Computed values

[DFT (r2SCAN)] Ga3P2As (I-4m2), on the lattice of In3P2As: modulus of rigidity (Hill average) = 29.76 GPa, E_VRH = 60.33 GPa, elastic modulus C11 = 68.72 GPa, elastic modulus C12 = -5.07 GPa, elastic modulus C13 = -0.83 GPa, elastic modulus C33 = 62.06 GPa
[PET-OMAD-S (machine-learned potential)] Mo4N6TiZr (P-3m1, trigonal): modulus of rigidity (Hill average) = 202.0 GPa, E_VRH = 497.9 GPa, elastic modulus C11 = 506.2 GPa, elastic modulus C12 = 168.9 GPa, elastic modulus C13 = 199.5 GPa, elastic modulus C33 = 674.7 GPa
[PET-MAD-S 1.6 (machine-learned potential)] zinc-blende ScN (F-43m): modulus of rigidity (Hill average) = 46.93 GPa, E_VRH = 126.2 GPa, elastic modulus C11 = 167.4 GPa, elastic modulus C12 = 119.7 GPa, elastic modulus C44 = 73.66 GPa, ν_VRH = 0.345
[DFT (PBEsol)] Li2BiNbO6 (R-3): modulus of rigidity (Hill average) = 77.52 GPa, E_VRH = 193.4 GPa, elastic modulus C11 = 228.2 GPa, elastic modulus C12 = 56.12 GPa, elastic modulus C13 = 93.00 GPa
[PET-OMAD-S (machine-learned potential)] CCd2P2Sc2 (P-6m2, hexagonal): modulus of rigidity (Hill average) = 40.71 GPa, E_VRH = 106.5 GPa, elastic modulus C11 = 138.2 GPa, elastic modulus C12 = 80.74 GPa, elastic modulus C13 = 45.30 GPa, elastic modulus C33 = 216.7 GPa
[PET-OMat-S (machine-learned potential)] AgAlCu (I4mm, tetragonal): modulus of rigidity (Hill average) = 28.99 GPa, E_VRH = 79.79 GPa, ν_VRH = 0.376, longitudinal wave speed cL in a polycrystal = 4.420 km/s, polycrystalline shear wave velocity = 1.970 km/s, elastic Debye temperature θD = 270.1 K
[SevenNet-l3i5 (machine-learned potential)] MnNiO6Sr2 (P4/mmm, tetragonal): modulus of rigidity (Hill average) = 55.12 GPa, E_VRH = 142.8 GPa, elastic modulus C11 = 184.3 GPa, elastic modulus C12 = 88.85 GPa, elastic modulus C13 = 82.90 GPa, elastic modulus C33 = 169.0 GPa
[MACE-MPA-0 (machine-learned potential)] SeTe2Zn3 (C222, orthorhombic): modulus of rigidity (Hill average) = 21.69 GPa, E_VRH = 56.58 GPa, highest Gamma-point phonon wavenumber of the calculated cell = 194.4 1/cm, configurational energy (I-4m2 ordering taken as zero) = -4.008 meV atom⁻¹
[MACE-MPA-0 (machine-learned potential)] CN3Ta4 (P-3m1, trigonal): modulus of rigidity (Hill average) = 99.27 GPa, E_VRH = 271.5 GPa, elastic modulus C11 = 448.4 GPa, elastic modulus C12 = 264.7 GPa, elastic modulus C13 = 288.5 GPa, elastic modulus C33 = 508.2 GPa
[PET-OMat-S (machine-learned potential)] ZrGeN2 (R-3m): modulus of rigidity (Hill average) = 83.10 GPa, E_VRH = 207.6 GPa, elastic modulus C11 = 279.3 GPa, elastic modulus C12 = 73.03 GPa, elastic modulus C13 = 70.66 GPa, elastic modulus C33 = 256.5 GPa
[PET-MAD-S 1.6 (machine-learned potential)] C2Ge2Si3Sn (Cmm2, orthorhombic) (remark: doubtful: it relaxed to a cell whose proportions differ from the given one's by over 8%): modulus of rigidity (Hill average) = 57.99 GPa, E_VRH = 148.6 GPa, ν_VRH = 0.281, longitudinal wave speed cL in a polycrystal = 6.346 km/s, polycrystalline shear wave velocity = 3.503 km/s, elastic Debye temperature θD = 457.9 K
[DFT (PBEsol)] K2TaBiO6 (Fm-3m): modulus of rigidity (Hill average) = 101.4 GPa, E_VRH = 248.9 GPa, elastic modulus C11 = 348.3 GPa, elastic modulus C12 = 54.02 GPa, elastic modulus C44 = 78.71 GPa
[DFT (PBEsol)] Ge3SnTe4 (R-3m, rhombohedral): modulus of rigidity (Hill average) = 39.35 GPa, E_VRH = 94.80 GPa, elastic modulus C11 = 102.6 GPa, elastic modulus C12 = 17.44 GPa, elastic modulus C13 = 39.11 GPa, elastic modulus C33 = 84.78 GPa [experiment: Ge3SnTe4 (alloy, R3m): shear modulus 16.5 GPa (resonant ultrasound spectroscopy at room temperature), Young's modulus 42.9 GPa (resonant ultrasound spectroscopy at room temperature)]
[PET-OMat-S (machine-learned potential)] CoPt2PdSi4 (Pm): modulus of rigidity (Hill average) = 72.01 GPa, E_VRH = 189.4 GPa, ν_VRH = 0.315, longitudinal wave speed cL in a polycrystal = 5.253 km/s, polycrystalline shear wave velocity = 2.728 km/s, elastic Debye temperature θD = 374.3 K
[SevenNet-l3i5 (machine-learned potential)] Al3InO6 (R3): modulus of rigidity (Hill average) = 105.6 GPa, E_VRH = 269.6 GPa, elastic modulus C11 = 380.9 GPa, elastic modulus C12 = 156.8 GPa, elastic modulus C13 = 104.5 GPa, elastic modulus C33 = 333.5 GPa
[PET-OMat-S (machine-learned potential)] Ge5N8Si (R-3m, rhombohedral): modulus of rigidity (Hill average) = 177.7 GPa, E_VRH = 417.7 GPa, elastic modulus C11 = 487.7 GPa, elastic modulus C12 = 104.2 GPa, elastic modulus C13 = 48.86 GPa, elastic modulus C33 = 548.8 GPa
[MACE-MPA-0 (machine-learned potential)] O2PrSTi (P4/mmm, tetragonal) (remark: not the ground state): modulus of rigidity (Hill average) = 46.26 GPa, E_VRH = 125.3 GPa, elastic modulus C11 = 261.3 GPa, elastic modulus C12 = 158.6 GPa, elastic modulus C13 = 70.25 GPa, elastic modulus C33 = 205.0 GPa
[PET-OMat-S (machine-learned potential)] KAlO2 (Fd-3m): modulus of rigidity (Hill average) = 38.01 GPa, E_VRH = 100.2 GPa, elastic modulus C11 = 111.7 GPa, elastic modulus C12 = 82.29 GPa, elastic modulus C44 = 70.32 GPa, ν_VRH = 0.319
[DFT (PBEsol)] antifluorite GeMg2: modulus of rigidity (Hill average) = 42.65 GPa, E_VRH = 100.9 GPa, elastic modulus C11 = 111.6 GPa, elastic modulus C12 = 23.77 GPa, elastic modulus C44 = 41.83 GPa, ν_VRH = 0.183 [experiment: shear modulus 46.9 GPa (single crystal, isotropic average of measured single-crystal elastic constants), C11 117.9 GPa (sound velocities), C12 23 GPa, C44 46.5 GPa]
[PET-OMat-S (machine-learned potential)] Al2PSb (P-4m2, tetragonal): modulus of rigidity (Hill average) = 35.11 GPa, E_VRH = 88.78 GPa, elastic modulus C11 = 119.6 GPa, elastic modulus C12 = 23.41 GPa, elastic modulus C13 = 45.37 GPa, elastic modulus C33 = 97.09 GPa
[MACE-MPA-0 (machine-learned potential)] Zn3Pt3Si2 (Pmmm): modulus of rigidity (Hill average) = 17.86 GPa, E_VRH = 51.67 GPa
[PET-OMat-S (machine-learned potential)] NbRu2Ti (P4/mmm, tetragonal): modulus of rigidity (Hill average) = 80.82 GPa, E_VRH = 215.7 GPa, elastic modulus C11 = 341.3 GPa, elastic modulus C12 = 136.1 GPa, elastic modulus C13 = 174.0 GPa, elastic modulus C33 = 302.1 GPa
[PET-OMat-S (machine-learned potential)] CaMg2Bi2 (P-3m1): modulus of rigidity (Hill average) = 20.26 GPa, E_VRH = 50.81 GPa, elastic modulus C11 = 64.54 GPa, elastic modulus C12 = 24.25 GPa, elastic modulus C13 = 19.71 GPa, elastic modulus C33 = 55.27 GPa
[PET-OMat-S (machine-learned potential)] Ag2PSe (R-3m, rhombohedral): modulus of rigidity (Hill average) = 17.47 GPa, E_VRH = 49.22 GPa, elastic modulus C11 = 118.1 GPa, elastic modulus C12 = 70.08 GPa, elastic modulus C13 = 82.15 GPa, elastic modulus C33 = 104.8 GPa
[PET-MAD-S 1.6 (machine-learned potential)] ideal β-cristobalite GeO2 (Fd-3m): modulus of rigidity (Hill average) = 35.48 GPa, E_VRH = 97.45 GPa, elastic modulus C11 = 152.4 GPa, elastic modulus C12 = 116.2 GPa, elastic modulus C44 = 55.50 GPa [experiment: GeO2 (amorphous, vitreous): shear modulus 18.1 GPa (298 K), Young's modulus 43.3 GPa (298 K)]
[PET-OMat-S (machine-learned potential)] Al3N2P (P3m1, trigonal): modulus of rigidity (Hill average) = 74.63 GPa, E_VRH = 187.7 GPa, elastic modulus C11 = 211.5 GPa, elastic modulus C12 = 68.66 GPa, elastic modulus C13 = 87.10 GPa, elastic modulus C33 = 262.4 GPa
[DFT (r2SCAN)] Ba8H2OSb4 (I4/mmm, tetragonal): modulus of rigidity (Hill average) = 21.77 GPa, E_VRH = 54.08 GPa, elastic modulus C11 = 67.45 GPa, elastic modulus C12 = 19.94 GPa, elastic modulus C13 = 17.19 GPa
[DFT (LDA)] CdZn2O3 (P3m1): modulus of rigidity (Hill average) = 29.31 GPa, E_VRH = 82.19 GPa, elastic modulus C11 = 182.9 GPa, elastic modulus C12 = 109.1 GPa, elastic modulus C13 = 110.4 GPa, elastic modulus C33 = 249.1 GPa
[MACE-MPA-0 (machine-learned potential)] GaMn2Ni4Tl (R-3m, rhombohedral): modulus of rigidity (Hill average) = 38.33 GPa, E_VRH = 104.4 GPa, elastic modulus C11 = 234.9 GPa, elastic modulus C12 = 90.03 GPa, elastic modulus C13 = 87.64 GPa, elastic modulus C33 = 159.8 GPa
[PET-OMat-S (machine-learned potential)] Nb3O8V (Cmmm, orthorhombic): modulus of rigidity (Hill average) = 79.51 GPa, E_VRH = 208.3 GPa, ν_VRH = 0.310, longitudinal wave speed cL in a polycrystal = 7.422 km/s, polycrystalline shear wave velocity = 3.895 km/s, elastic Debye temperature θD = 565.1 K
[Stillinger-Weber (force field)] CdHgSeTe (P3m1, trigonal): modulus of rigidity (Hill average) = 20.35 GPa, E_VRH = 53.34 GPa, elastic modulus C11 = 74.38 GPa, elastic modulus C12 = 33.26 GPa, elastic modulus C13 = 31.51 GPa, elastic modulus C33 = 81.02 GPa
[DFT (PBEsol)] L12 TiPt3 (Pm-3m), on the lattice of TiAl3: modulus of rigidity (Hill average) = 107.8 GPa, E_VRH = 277.7 GPa, elastic modulus C11 = 324.4 GPa, elastic modulus C12 = 166.0 GPa, elastic modulus C44 = 132.5 GPa, ν_VRH = 0.288